Calculations on Pd3TlInSe2 in R-3m with PBE yield a calculated band gap Eg of 0.00 eV.
With HSE06, we obtain for CdBr2 in Pnnm a calculated band gap Eg of 3.11 eV. Experimentally, CdBr2 (R-3m) has an optical gap of 4.96 eV (lowest exciton absorption band).
Calculations on disodium sulfate (Na₂SO₄) in No. 82 with r²SCAN yield a calculated band gap Eg of 5.62 eV.
With HSE06+D3, we obtain for KTaO3 in Pm-3m a calculated band gap Eg of 3.64 eV. Experimentally, KTaO3 (Pm-3m) has a band gap of 3.6 eV (n-type).
With GW (G0W0 from r2SCAN), we obtain for La2CdSe4 in I-42d a calculated band gap Eg of 2.13 eV.
Calculations on spinel Rh₂CdO₄ with DD-r2SCANH with spin-orbit coupling yield a calculated band gap Eg of 2.61 eV.
Calculations on zinc hydroxide fluoride (Zn(OH)F) in No. 160 with HSE06 yield a calculated band gap Eg of 5.17 eV. In experiments on Zn(OH)F (Pna21), the optical gap is 3.25 eV (298 K, indirect transition assumed, UV-Vis Tauc plot).
With r2SCAN+rVV10, we obtain for ScBeB in P-6m2 a calculated band gap Eg of 0.00 eV.